At the r2SCAN level, trigonal GaAl2B3N6 (space group No. 156) (+1.5% shear strain between [11-20] and [1-100]) shows a hole mass (harmonic mean over directions) of 0.728 m_e, an energy relative to the unstrained cell of 0.699 meV/atom and a shear stress of 1.789 GPa. According to PBE, tetragonal scandium aluminate (ScAlO3) (space group No. 140) has a density of 4.164 g/cm³, a mean distance to the nearest neighbour of 1.921 Å, a lattice constant a of 5.160 Å, a lattice constant c of 7.184 Å and a mean distance from the Sc site to its 8 nearest neighbours of 2.387 Å. As measured, ScAlO3 (perovskite, Pnma) has a density of 4.28 g/cm³. At the PBEsol level, rhombohedral Sc2YAlO6 (space group No. 146) shows a formation energy of -3.44 eV/atom. According to r2SCAN, ZrSiO4 (space group P-6m2) (on the lattice of GeSiO4) has an electron effective mass of 0.68 m_e. According to PBEsol, a sheet of CdMnCl4 (+2.4% biaxial strain in its plane) has a magnetic moment of 0.83 μB/atom. According to PET-OMat-S (machine-learned potential), cubic Te3MoO12 (space group No. 229) has a lowest optical phonon at the zone centre (negative if imaginary) of -170.9 cm⁻¹. At the PW91 level, orthorhombic ordered W0.5Mo0.5 (space group No. 67) (+1.5% biaxial strain in the (001) plane) shows a calculated band gap of 0.00 eV. According to PBEsol, hexagonal niobium phosphide (NbP) (space group No. 187) (remark: doubtful) has a density of states within about 0.2 eV of the Fermi level of 0.262 states/eV per atom. At the LDA+SOC level, trigonal zirconium(IV) sulfide (ZrS2) (space group No. 164) (on the lattice of TiS2) shows a density of states within about 0.2 eV of the Fermi level of 0.138 states/eV per atom. At the r2SCAN level, tetragonal PbAl2TiO6 (space group No. 121) shows a lattice constant a of 5.241 Å, a lattice constant c of 7.346 Å, a density of 6.667 g/cm³ and a mean distance to the nearest neighbour of 1.970 Å. According to GFN1-xTB (tight binding), 4H-germanium (+2% biaxial strain in the (0001) plane, other dimensions held) (remark: without LO-TO splitting) has a highest zone-center phonon of 207 cm-1. In the lab, unstrained Ge (Fd-3m) shows a highest zone-centre phonon of 301 cm⁻¹ (Raman spectroscopy). At the PBEsol level, cubic CsPbBr3 (space group Pm-3m) (-1.5% uniaxial strain along [110]) shows a calculated band gap of 1.31 eV. According to LDA, hexagonal Fe5Ni (space group No. 187) has a magnetic moment of 0.00 μB/atom. At the SevenNet-0 (machine-learned potential) level, rhombohedral Hf2TiN2 (space group No. 160) shows an elastic constant C44 of 27.93 GPa, a Poisson's ratio (Hill average) of 0.370, a longitudinal speed of sound in a polycrystal of 4.663 km/s, a transverse speed of sound in a polycrystal of 2.121 km/s and an elastic Debye temperature of 300.7 K. According to MACE-MPA-0 (machine-learned potential), tetragonal germanium oxide (-2% uniaxial strain along [100]) has an energy relative to the unstrained cell of 2.421 meV/atom and a uniaxial stress, positive in tension of -3.986 GPa. According to PW91, Mg2GeSiO6 (space group R3) has a calculated band gap of 4.42 eV.